Calculated properties

Task: estimate the DFT (PBE) result for orthorhombic MnCo₂Ni intermetallic in Pmma (+2% strain along the [010] axis, no transverse cell relaxation).
Answer: net spin moment 1.43 μB/atom

Q: What does PBE+D3 give for rhombohedral Sb₃AsSe₃ in R3m?
A: The hole effective mass (harmonic mean over directions) is 0.727 m_e.

Q: What does DFT (PBEsol) give for monoclinic gallium aluminum antimonide (GaAl₅Sb₆) in Pm?
A: The mean bond length between the Sb site and its 4 nearest neighbours is 2.667 Å.

Q: What does GW (G₀W₀@PBE) give for HfMoO5 in Pm (-3% uniaxial strain along [100])?
A: The computed band gap is 1.46 eV.

Task: estimate the DFT (PBEsol) result for KSrCO3F in P-6m2 (+4.5% uniaxial strain along [0001], other dimensions held).
Answer: computed band gap 4.00 eV
Experiment gives unstrained KSrCO3F (P-6m2) an optical gap of 6.36 eV (single crystal, UV transmission cut-off wavelength).

Q: What does DFT (PBE) give for HfSiO4 in Cmmm (-3% biaxial strain in the (001) plane)?
A: The distance from Hf to its farthest first-shell neighbor is 2.042 Å and the (001) out-of-plane strain is 2.164 %.

Q: What does PET-MAD-S 1.6 (machine-learned potential) give for tetragonal TiWAl₆ intermetallic in P4/mmm?
A: The Hill shear modulus is 90.12 GPa, the Hill Young's modulus E_H is 216.8 GPa, the second-order elastic constant C11 is 203.5 GPa, the second-order elastic constant C12 is 122.8 GPa, the second-order elastic constant C13 is 41.26 GPa and the second-order elastic constant C33 is 276.9 GPa.

Task: estimate the SevenNet-0 (machine-learned potential) result for rhombohedral lutetium bismuth aluminum oxide (LuBiAl₂O₆) in R3.
Answer: V/N 10.8 Å^3/atom

Q: What does DFT (PBE) give for monoclinic lithium bismuth oxide (LiBiO₃) in C2/c (remark: doubtful)?
A: The hole effective mass (harmonic mean over directions) is 2.953 m_e.

Q: What does DFT (PBE) give for tetragonal silver copper nitride (Ag₃Cu₃N₂) in P4̄m2 (+0.75% uniaxial strain parallel to [110])?
A: The electron effective mass is 0.62 m_e.

Q: What does DFT (PBE) give for hexagonal TmMn₃Cd₂ intermetallic in P6/mmm?
A: The lattice parameter a is 9.166 Å and the cell length c is 4.667 Å.

Task: estimate the hybrid DFT (HSE06) result for trigonal LaAgOS in P3m1 (at 0.5 gigapascals).
Answer: computed lowest direct bandgap 1.070 eV

Q: What does PET-MAD-S 1.6 (machine-learned potential) give for orthorhombic InBAsSb in Pmm2 (under biaxial strain of +1% in the (001) plane) (remark: doubtful: it relaxed to a cell whose proportions differ from the given one's by over 8%)?
A: The V/N is 22.8 Å^3/atom.

Task: estimate the PET-OMat-S+D3(BJ) (machine-learned potential) result for BaCdFeH6 in F-43m.
Answer: V/N 10.7 Å^3/atom

Task: estimate the AM05 result for Fe5Rh4Co in P4/m (remark: doubtful: it includes the strain energy of another functional's geometry).
Answer: E_f 0.05 eV per atom

Task: estimate the DFT (r2SCAN) result for trigonal K₂BiAsSnS₆ in P3 (under biaxial strain of +3% in the (0001) plane).
Answer: (0001) out-of-plane strain -1.232 %

Q: What does DFT (PBE) give for orthorhombic ordered Hf₀.₅Ti₀.₅O₂ in Pmn2₁ (under biaxial strain of +2.25% in the (001) plane)?
A: The E_strain is 5.757 meV atom⁻¹ and the mean in-plane stress σ_∥ (positive = tensile) is 2.151 GPa.

Task: estimate the TPSS result for orthorhombic ordered Ta₁.₅Nb₁.₅Pb in Pmm2.
Answer: density of electronic states g(E) within roughly 0.2 eV on either side of the Fermi level 1.169 states/eV per atom

Task: estimate the DFT (PBEsol) result for hexagonal LaY intermetallic in P6̄m2 (under biaxial strain of +1.2% in the (0001) plane).
Answer: density of electronic states g(E) within roughly 0.2 eV on either side of the Fermi level 1.874 states/eV per atom, ⟨v_F⟩ 2.738 10⁵ m/s, E_strain 1.892 meV atom⁻¹ and mean in-plane stress σ_∥ (positive = tensile) 0.739 GPa

Q: What does DFT-LDA give for monoclinic ordered TlSn₀.₅Ge₀.₅Cl₃ in Pm?
A: The V/N is 26.4 Å^3/atom.

Q: What does PET-OMat-S (machine-learned potential) give for tetragonal lanthanum iron phosphide (LaFe₂P₂) in I4/mmm?
A: The V/N is 15.9 Å^3/atom.

Q: What does MACE-MPA-0 (machine-learned potential) give for defect chalcopyrite CdGa₂Se₄?
A: The incompressibility is 32 GPa.
Experiment gives CdGa2Se4 (I-4) a bulk modulus of 41.5 GPa (experimental value quoted from Grzechnik et al.).

Task: estimate the DFT (PBEsol) result for monoclinic TiGe₂O₆ in C2 (-3% uniaxial strain parallel to [001]).
Answer: lattice parameter a 9.620 Å, unit cell dimension b 5.001 Å, cell length c 5.606 Å, theoretical density 3.561 g cm⁻³, ⟨d_NN⟩ 1.753 Å and distance from germanium to the closest atom in its first coordination shell 1.739 Å

Task: estimate the SevenNet-l3i5 (machine-learned potential) result for trigonal titanium niobium aluminum carbide (Ti₃Nb₃Al₂C₄) in P3̄m1.
Answer: second-order elastic constant C44 76.24 GPa

Q: What does DFT (PBEsol) give for hexagonal indium niobium carbide (InNbC₂) in P6₃mc?
A: The electron effective mass is 0.50 m_e.

Task: estimate the PBE+U result for orthorhombic Gd₂Co₂Ni₇Sn intermetallic in Cmmm.
Answer: maximum site-projected spin moment 6.970 Bohr magnetons

Task: estimate the PET-OMat-S (machine-learned potential) result for Mg2PdZn in P4/mmm.
Answer: V/N 17.0 Å^3/atom

Task: estimate the DFT (PBE) result for tetragonal gold copper arsenide (AuCu₃As₂) in P4̄m2.
Answer: density of electronic states g(E) within roughly 0.2 eV on either side of the Fermi level 0.345 states/eV per atom

Q: What does DFT (PBE) give for orthorhombic platinum nickel aluminum arsenide (PtNiAlAs) in Pmn2₁?
A: The V/N is 15.2 Å^3/atom.

Task: estimate the r2SCAN+rVV10 result for monoclinic ordered MoS₀.₇₅Te₁.₂₅ in Cm (-2.4% uniaxial strain parallel to [010]).
Answer: computed lowest direct bandgap 0.935 eV

Q: What does SevenNet-l3i5 (machine-learned potential) give for rhombohedral ordered Hg₀.₅Zn₀.₅Se₀.₅Te₀.₅ in R3m (under biaxial strain of -1% in the (101̄0) plane)?
A: The lowest zone-center optical phonon frequency (negative if imaginary) is 28.21 1/cm.

Task: estimate the MACE-MPA-0 (machine-learned potential) result for tetragonal ordered Sc₀.₇₅In₀.₂₅N in I4/mmm (remark: without LO-TO splitting).
Answer: highest optical phonon frequency at Γ 502 1/cm